Computed values

| compound | space group | system | method | remark | result | experiment |
|---|---|---|---|---|---|---|
| FeRh3Al2 | No. 123 | -0.8% biaxial strain in the (001) plane | DFT (PBEsol) | - | unit-cell edge length a 2.931 Å; unit-cell parameter c 9.057 Å; ρ 8.933 g/cm3; average nearest-neighbor distance ⟨dNN⟩ 2.551 Å; shortest Al–X distance (X in the first shell) 2.538 Å; first-shell Al bond distance (max.) 2.571 Å | - |
| Ag9Cu | No. 83 | - | DFT (r2SCAN) | - | unit-cell edge length a 6.439 Å; unit-cell parameter c 4.042 Å; ρ 10.25 g/cm3; average nearest-neighbor distance ⟨dNN⟩ 2.833 Å; shortest Ag–X distance (X in the first shell) 2.818 Å; first-shell Ag bond distance (max.) 2.931 Å | - |
| La4Ni4Ge2AsP | No. 44 | +0.8% uniaxial strain along [010] | DFT (r2SCAN) | - | unit-cell edge length a 4.097 Å; unit-cell parameter b 16.94 Å; unit-cell parameter c 7.125 Å; ρ 6.996 g/cm3; average nearest-neighbor distance ⟨dNN⟩ 2.603 Å; shortest P–X distance (X in the first shell) 2.288 Å | - |
| Pd3Si4 | No. 166 | +2.4% biaxial strain in the (0001) plane | DFT (r2SCAN) | - | unit-cell edge length a 3.890 Å; unit-cell parameter c 26.00 Å; ρ 6.312 g/cm3; average nearest-neighbor distance ⟨dNN⟩ 2.490 Å; shortest Si–X distance (X in the first shell) 2.426 Å; first-shell Si bond distance (max.) 2.671 Å | - |
| Zn3Hg2S4Se | No. 119 | - | DFT (r2SCAN) | - | unit-cell edge length a 3.961 Å; unit-cell parameter c 28.78 Å; ρ 5.918 g/cm3; average nearest-neighbor distance ⟨dNN⟩ 2.423 Å | - |
| Pt5Pd2Zn | I4/mmm | - | DFT (r2SCAN) | - | unit-cell edge length a 3.900 Å; unit-cell parameter c 15.73 Å; ρ 17.40 g/cm3; average nearest-neighbor distance ⟨dNN⟩ 2.742 Å; shortest Pt–X distance (X in the first shell) 2.736 Å; first-shell Pt bond distance (max.) 2.839 Å | - |
| delafossite ScAgO2 | No. 166 | - | DFT (r2SCAN) | - | unit-cell edge length a 3.213 Å; unit-cell parameter c 18.62 Å; ρ 5.532 g/cm3; average nearest-neighbor distance ⟨dNN⟩ 2.086 Å | a = 3.211, c = 18.538 Å (3-layer polytype, powder) |
| InAlPAs | No. 25 | at 1.5 GPa | DFT (PBEsol) | - | unit-cell edge length a 4.041 Å; unit-cell parameter b 4.067 Å; unit-cell parameter c 5.728 Å; ρ 4.369 g/cm3; average nearest-neighbor distance ⟨dNN⟩ 2.434 Å; shortest P–X distance (X in the first shell) 2.383 Å | - |
| Fe5Co6In | No. 71 | -0.8% biaxial strain in the (001) plane | DFT (PBEsol) | - | unit-cell edge length a 3.984 Å; unit-cell parameter b 5.706 Å; unit-cell parameter c 12.13 Å; ρ 9.005 g/cm3; average nearest-neighbor distance ⟨dNN⟩ 2.401 Å; shortest Fe–X distance (X in the first shell) 2.383 Å | - |
| Cd3Hg3S4Te2 | No. 156 | - | DFT (r2SCAN) | - | unit-cell edge length a 4.331 Å; unit-cell parameter c 21.28 Å; ρ 6.353 g/cm3; average nearest-neighbor distance ⟨dNN⟩ 2.609 Å | - |
| FePt4Ni4 | No. 139 | - | DFT (PBEsol) | - | unit-cell edge length a 7.821 Å; unit-cell parameter c 3.726 Å; ρ 15.61 g/cm3; average nearest-neighbor distance ⟨dNN⟩ 2.512 Å | - |
| Sr2Cu2O5 | Pbam | - | DFT (r2SCAN) | - | unit-cell edge length a 5.478 Å; unit-cell parameter b 10.88 Å; unit-cell parameter c 3.703 Å; ρ 5.750 g/cm3; average nearest-neighbor distance ⟨dNN⟩ 2.022 Å; shortest Cu–X distance (X in the first shell) 1.839 Å | a = 5.424, b = 10.837, c = 3.731 Å (powder X-ray diffraction, on the paper's own axes) |
| MgCd4Zn2Te7 | No. 44 | -1% uniaxial strain along [100] | DFT (r2SCAN) | - | unit-cell edge length a 4.478 Å; unit-cell parameter b 4.527 Å; unit-cell parameter c 45.45 Å; ρ 5.399 g/cm3; average nearest-neighbor distance ⟨dNN⟩ 2.754 Å; shortest Zn–X distance (X in the first shell) 2.674 Å | - |
| FeCoSi | No. 156 | - | DFT (PBEsol) | - | unit-cell edge length a 3.901 Å; unit-cell parameter c 4.813 Å; ρ 7.481 g/cm3; average nearest-neighbor distance ⟨dNN⟩ 2.365 Å; shortest Co–X distance (X in the first shell) 2.344 Å; first-shell Co bond distance (max.) 2.844 Å | - |
| Hf2Ti2Al3 | No. 191 | -1.5% uniaxial strain along [1-100] | DFT (r2SCAN) | - | unit-cell edge length a 5.187 Å; unit-cell parameter c 5.174 Å; ρ 7.290 g/cm3; average nearest-neighbor distance ⟨dNN⟩ 2.656 Å; shortest Al–X distance (X in the first shell) 2.593 Å; first-shell Al bond distance (max.) 2.993 Å | - |
| In4GaB2As7 | No. 44 | - | DFT (r2SCAN) | - | unit-cell edge length a 3.979 Å; unit-cell parameter b 28.33 Å; unit-cell parameter c 5.670 Å; ρ 5.585 g/cm3; average nearest-neighbor distance ⟨dNN⟩ 2.356 Å | - |
| NpAlGa | P6/mmm | P6/mmm order with 20% unlike pairs | DFT (PBEsol) | - | unit-cell edge length a 4.739 Å; unit-cell parameter c 11.10 Å; ρ 10.28 g/cm3; average nearest-neighbor distance ⟨dNN⟩ 2.729 Å | - |
| Cu4MnTe4 | No. 121 | - | DFT (r2SCAN) | - | unit-cell edge length a 5.923 Å; unit-cell parameter c 12.00 Å; ρ 6.467 g/cm3; average nearest-neighbor distance ⟨dNN⟩ 2.572 Å | - |
| Sc4BiSe3 | No. 47 | +2.4% uniaxial strain along [010] | DFT (r2SCAN) | - | unit-cell edge length a 3.935 Å; unit-cell parameter b 5.768 Å; unit-cell parameter c 7.933 Å; ρ 5.771 g/cm3; average nearest-neighbor distance ⟨dNN⟩ 2.754 Å; shortest Bi–X distance (X in the first shell) 2.884 Å | - |
| Mn4FePtNi4 | No. 99 | - | DFT (PBEsol) | - | unit-cell edge length a 2.893 Å; unit-cell parameter c 14.40 Å; ρ 9.720 g/cm3; average nearest-neighbor distance ⟨dNN⟩ 2.476 Å; shortest Pt–X distance (X in the first shell) 2.557 Å; first-shell Pt bond distance (max.) 3.023 Å | - |
| Pb3MgSe4 | No. 166 | - | DFT (r2SCAN) | - | unit-cell edge length a 4.231 Å; unit-cell parameter c 42.11 Å; ρ 7.339 g/cm3; average nearest-neighbor distance ⟨dNN⟩ 2.974 Å; shortest Pb–X distance (X in the first shell) 3.057 Å; first-shell Pb bond distance (max.) 3.095 Å | - |
| CaReF6 | R-3 | - | DFT (PBEsol) | doubtful | unit-cell edge length a 5.720 Å | - |
| Bi2RuTiO6 | R-3m | at 1.5 GPa | DFT (r2SCAN) | - | unit-cell edge length a 5.458 Å; unit-cell parameter c 14.73 Å; ρ 8.688 g/cm3; average nearest-neighbor distance ⟨dNN⟩ 2.045 Å; shortest Ru–X distance (X in the first shell) 2.059 Å; first-shell Ru bond distance (max.) 2.059 Å | - |
| PdNb2S6 | No. 12 | at 1 GPa | r²SCAN+D3(BJ) | - | unit-cell edge length a 11.60 Å; unit-cell parameter b 3.265 Å; unit-cell parameter c 9.852 Å; ρ 4.755 g/cm3; average nearest-neighbor distance ⟨dNN⟩ 2.395 Å; shortest S–X distance (X in the first shell) 2.323 Å | - |
| GaCoF6 | No. 148 | +1.5% uniaxial strain along [0001] | DFT (r2SCAN) | - | unit-cell edge length a 4.887 Å; unit-cell parameter c 13.42 Å; ρ 4.355 g/cm3; average nearest-neighbor distance ⟨dNN⟩ 1.901 Å; shortest Ga–X distance (X in the first shell) 1.900 Å; first-shell Ga bond distance (max.) 1.900 Å | - |
| InGaB2As4 | No. 8 | at 2.5 GPa | DFT (r2SCAN) | - | unit-cell edge length a 12.25 Å; unit-cell parameter b 3.681 Å; unit-cell parameter c 6.638 Å; ρ 5.680 g/cm3; average nearest-neighbor distance ⟨dNN⟩ 2.187 Å; shortest Ga–X distance (X in the first shell) 2.403 Å | - |
| La2FeHgO6 | No. 148 | R-3 order with 57% unlike pairs | DFT (r2SCAN) | - | unit-cell edge length a 5.891 Å; unit-cell parameter c 13.35 Å; ρ 7.826 g/cm3; average nearest-neighbor distance ⟨dNN⟩ 2.040 Å | - |
| BaSeP2O8 | No. 12 | -3% biaxial strain in the (001) plane | hybrid DFT (HSE06) | - | unit-cell edge length a 7.918 Å; unit-cell parameter b 5.070 Å; unit-cell parameter c 8.061 Å; ρ 4.187 g/cm3; average nearest-neighbor distance ⟨dNN⟩ 1.661 Å; shortest P–X distance (X in the first shell) 1.507 Å | - |
| W2VSe6 | No. 8 | - | r²SCAN+D3(BJ) | - | unit-cell edge length a 12.88 Å; unit-cell parameter b 3.308 Å; unit-cell parameter c 9.965 Å; ρ 8.151 g/cm3; average nearest-neighbor distance ⟨dNN⟩ 2.500 Å; angle β between the conventional lattice vectors a and c 121.1 deg | - |
| TiMo3Se5Te3 | Cm | +1.5% biaxial strain in the (100) plane | r²SCAN+D3(BJ) | - | unit-cell edge length a 27.54 Å; unit-cell parameter b 3.386 Å; unit-cell parameter c 6.089 Å; ρ 6.662 g/cm3; average nearest-neighbor distance ⟨dNN⟩ 2.589 Å; shortest Mo–X distance (X in the first shell) 2.530 Å | - |
| La6GeTe3S2 | No. 12 | - | DFT (r2SCAN) | - | unit-cell edge length a 7.571 Å; unit-cell parameter b 13.11 Å; unit-cell parameter c 7.854 Å; ρ 6.087 g/cm3; average nearest-neighbor distance ⟨dNN⟩ 3.066 Å; angle β between the conventional lattice vectors a and c 108.7 deg | - |
| ZnAl2Se4 | No. 166 | +2% biaxial strain in the (0001) plane | HSE06+D3 | - | unit-cell edge length a 3.917 Å; unit-cell parameter c 38.37 Å; ρ 4.252 g/cm3; average nearest-neighbor distance ⟨dNN⟩ 2.396 Å; shortest Al–X distance (X in the first shell) 2.295 Å; first-shell Al bond distance (max.) 2.484 Å | unstrained ZnAl2Se4 (I-4): density 4.37 g/cm³ (direct experimental density, not x-ray) |